First-principles data

* SrMgZnN2 [I4mm]: vdW-DF-cx (remark: without LO-TO splitting) ω_max(Γ) 715 1/cm
* TaNiSi [F-43m], -1% biaxial strain in the (001) plane: DFT-r2SCAN (remark: without LO-TO splitting) ω_max(Γ) 318 1/cm
* oxygen [Cmcm], at 3 GPa: rVV10 (remark: without LO-TO splitting) ω_max(Γ) 1499 1/cm
* IBrCl2 [P-1], at 8 GPa: r2SCAN+D3(BJ) (remark: without LO-TO splitting) ω_max(Γ) 332 1/cm
* MoPt2-type WPt2, at 4 GPa: PET-OMAD-S (machine-learned potential) (remark: without LO-TO splitting) ω_max(Γ) 193 1/cm
* Cs2GeCl5I [I4mm], +1.5% biaxial strain in the (110) plane: DFT-PBEsol (remark: without LO-TO splitting) ω_max(Γ) 296 1/cm
* Hf3Te2 [I4/mmm], +1.5% uniaxial strain along [100]: r2SCAN+D3(BJ) (remark: without LO-TO splitting) ω_max(Γ) 176 1/cm
* Y2AsN [P4/mmm], at 2.5 GPa: DFT-r2SCAN (remark: without LO-TO splitting) ω_max(Γ) 296 1/cm
* LuSb2O4Cl [P4/mmm], +1.6% biaxial strain in the (100) plane: r2SCAN+D3(BJ) (remark: without LO-TO splitting) ω_max(Γ) 575 1/cm
* hcp cadmium metal: DFT-HSE06 (remark: without LO-TO splitting) ω_max(Γ) 103 1/cm
* Ga3AlSb2As2 [Pmm2]: PET-MAD-S 1.6 (machine-learned potential) (remark: without LO-TO splitting) ω_max(Γ) 353 1/cm
* Mo3In [P4/mmm]: DFT-HSE06 (remark: without LO-TO splitting) ω_max(Γ) 291 1/cm
* ZrV3C4 [Pm-3m]: DFT-PBEsol (remark: without LO-TO splitting) ω_max(Γ) 804 1/cm
* TiMoWAl [P4mm]: DFT-PBEsol (remark: without LO-TO splitting) ω_max(Γ) 324 1/cm
* Ca6ZrSe8 [Fm-3m], -2.25% biaxial strain in the (001) plane, other dimensions held: PET-MAD-S 1.6 (machine-learned potential) (remark: without LO-TO splitting) ω_max(Γ) 281 1/cm
* La2PtAl3 [R-3m]: DFT-HSE06 (remark: without LO-TO splitting) ω_max(Γ) 305 1/cm
* HfBe2 [P6/mmm]: DFT-r2SCAN (remark: without LO-TO splitting) ω_max(Γ) 631 1/cm
* V2Zn5Pt [C222]: DFT-r2SCAN (remark: without LO-TO splitting) ω_max(Γ) 252 1/cm
* ScInSe2 [P63/mmc]: MACE-MPA-0 (machine-learned potential) (remark: without LO-TO splitting) ω_max(Γ) 267 1/cm
* CsOsF6 [R-3], -1.5% uniaxial strain along [1-100]: PET-OMat-S (machine-learned potential) (remark: without LO-TO splitting) ω_max(Γ) 629 1/cm
* RbLi2YCl6 [R-3], at 2 GPa: SG4 (remark: without LO-TO splitting) ω_max(Γ) 344 1/cm
* thallium hexafluoroantimonate [R-3m], +4.5% shear strain between [1-100] and [11-20]: DFT-PBEsol (remark: without LO-TO splitting) ω_max(Γ) 608 1/cm
* Si3Ge3N8 [R-3m]: DFT-HSE06 (remark: without LO-TO splitting) ω_max(Γ) 949 1/cm
* PbTe [P42/mnm], on the lattice of HgTe: DFT-PBEsol (remark: without LO-TO splitting) ω_max(Γ) 183 1/cm; vs experiment: unstrained PbTe (Fm-3m): highest zone-centre phonon 31.69 cm⁻¹ (300 K, zone-centre TO phonon)